Computed values

[HSEsol] Pb2HfTiO6 [P4/mmm]: computed energy gap = 2.75 eV
[PBE0] ordered Mg0.75Zn0.25O [Pm-3m]: computed energy gap = 4.88 eV
[HSE06@PBE] ZrSi5N8 [Pm]: computed energy gap = 4.01 eV
[LDA] ZrAl2CaO6 [P4/mmm]: computed energy gap = 1.75 eV
[B3LYP] Bi3Sb [R3m], +1.5% biaxial strain in the (0001) plane, other dimensions held: computed energy gap = 0.00 eV
[PBE+D3(BJ)] SrGa2In2 [Imm2], -2.4% biaxial strain in the (010) plane: computed energy gap = 0.00 eV
[PBEsol] SnSb [Pmna], -1% biaxial strain in the (001) plane: computed energy gap = 0.00 eV [experimental value: unstrained SnSb (alloy, R-3m): band gap 0 eV (metallic, no gap)]
[r2SCAN+D3(BJ)] ReWS2Se2 [P-6m2]: computed energy gap = 0.00 eV
[HSE06@PBE] cubic perovskite CaHfO3 [Pm-3m], at 2 GPa: computed energy gap = 5.35 eV
[LDA] diamond (C), at 6 gigapascals: computed energy gap = 4.15 eV [experimental value: C (diamond, Fd-3m) at ambient pressure: band gap 5.48 eV (298 K)]
[PBEsol] Sc4In3N7 [R-3m], -2% biaxial strain in the (0001) plane: computed energy gap = 0.79 eV
[LDA] Pd2LaGe2 [I4/mmm], -4.5% [001] uniaxial strain, lateral dimensions fixed: computed energy gap = 0.00 eV [experimental value: unstrained Pd2LaGe2 (I4/mmm): band gap 0 eV (a metal, no gap)]
[r2SCAN] CuLaOS [P4/nmm], uniaxial [110] strain of -3%: computed energy gap = 1.95 eV [experimental value: unstrained CuLaOS (ZrCuSiAs type, P4/nmm): band gap 3.1 eV]
[PBEsol] pyrite-type MgTe2: computed energy gap = 0.99 eV
[HSE06@PBE] ordered Ga0.5Al0.5N [P3m1], P3m1-ordered, unlike-pair fraction 33%: computed energy gap = 4.05 eV
[GW (G₀W₀@PBE)] PbF2 [Fm-3m], +4.5% shear deformation between [110] and [001]: computed energy gap = 6.16 eV [experimental value: unstrained PbF2 (CaF2 type, Fm-3m): band gap 5.0 eV (approximate)]
[PBE] Te2SeO9 [P-3m1], with the lattice vectors of Te2MoO9: computed energy gap = 0.00 eV
[r2SCAN] ordered Mg0.375Zn0.625O [Pm], uniaxial [001] strain of -1%: computed energy gap = 2.11 eV
[HSE06@PBE] SnSi5C6 [P3m1], under biaxial strain of +0.75% in the (10-10) plane: computed energy gap = 1.69 eV
[PBEsol] Sr2TiSnO6 [P4/mmm], at 2 GPa: computed energy gap = 1.92 eV
[r2SCAN] hcp Li [P6_3/mmc], +5.4% shear deformation between [11-20] and [1-100]: computed energy gap = 0.00 eV [experimental value: unstrained Li (bcc, Im-3m): band gap 0 eV (a metal, no gap)]
[HSE06] FeI2, 2D sheet, biaxially strained in plane by +2% (remark: not the ground state; doubtful: the run may have ended in a false, metastable or unconverged electronic or spin state): computed energy gap = 0.00 eV
[PBEsol] PbSb [P6/mmm], on the lattice of SnSb: computed energy gap = 0.00 eV [experimental value: unstrained PbSb (phase not stated): band gap 0 eV (a metal, no gap)]
[HSE06] ordered PbS0.5Se0.5 [R-3m]: computed energy gap = 0.70 eV [experimental value: PbS0.5Se0.5 (alloy, Fm-3m): band gap 0.33 eV (300 K)]
[revPBE+D3(BJ)] ordered GaP0.8As0.2 [R3m], uniaxial [1-100] strain of +0.8%: computed energy gap = 1.29 eV [experimental value: unstrained GaP0.8As0.2 (alloy, F-43m): band gap 2.2 eV (300 K)]
[B3LYP] ScLuO3 [P3m1]: computed energy gap = 5.72 eV
[HSE06@PBE] Zn2CdTe3 [C222_1], under biaxial strain of +1.5% in the (100) plane: computed energy gap = 1.64 eV
[PBE] ordered Cs0.25K0.75HgSb [P2/m], uniaxial [100] strain of +3%: computed energy gap = 0.00 eV
[GW (G₀W₀@PBE)] ordered In0.5Al0.5N [P-6m2]: computed energy gap = 1.45 eV [experimental value: In0.5Al0.5N (alloy, wurtzite, P63mc): optical gap 2.56 eV (film, sputtered on sapphire, degenerate n-type 10^20-10^21 cm-3, Burstein-Moss shifted)]
[r2SCAN] BiPCr2O6 [R3] (remark: not the ground state): computed energy gap = 1.12 eV
[HSE06@PBE] NbBiCa2O6 [Amm2], with the lattice vectors of Sr2BiNbO6: computed energy gap = 4.39 eV
[PBEsol+U] HFeO2 [P-1], at 4 gigapascals: computed energy gap = 2.04 eV